Calculated properties

formula  symmetry  system  theory  remark  result  experimental value
rock-salt KCl  Fm-3m  -  PBE+D4  -  calculated minimum direct energy gap 5.137 eV  band gap = 8.7 eV (rock salt, mostly low-temperature values)
NiLiBC  P4/nmm, tetragonal  -  PBEsol  -  lowest optical-branch frequency at the BZ center (negative for an imaginary mode) -75.50 cm⁻¹  -
wurtzite ZnS  P63mc, hexagonal  at 2.5 GPa  LDA  -  hole effective mass (harmonic mean over directions) 0.438 m_e  ZnS (P63mc) at ambient pressure: hole mass = 1.4 m_e (along c, top)
CsCl-type HgCa  Pm-3m, cubic  -  PBEsol  -  second-order elastic constant C44 31.22 GPa; Poisson's ratio from the Hill-averaged bulk and shear moduli 0.265; longitudinal wave velocity of the polycrystalline aggregate 3.094 km s⁻¹; shear sound speed (polycrystalline) 1.749 km s⁻¹; Debye temperature from elastic constants 196.3 K  -
AlBAs2  P-4m2, tetragonal  -  WC  -  calculated energy gap 0.57 eV  -
D022 Al3V  I4/mmm, tetragonal  at 12 GPa  LDA  doubtful  near-Fermi-level density of states (DOS, window half-width ≈ 0.2 eV) 0.177 states/eV per atom  -
AlB2-type ScB2  -  -  PBE  -  near-Fermi-level density of states (DOS, window half-width ≈ 0.2 eV) 0.303 states/eV per atom; avg. Fermi velocity v_F 6.045 10⁵ m/s  -
TlLiSe2  I-42d, tetragonal  -  PBEsol  -  bulk modulus 31 GPa  -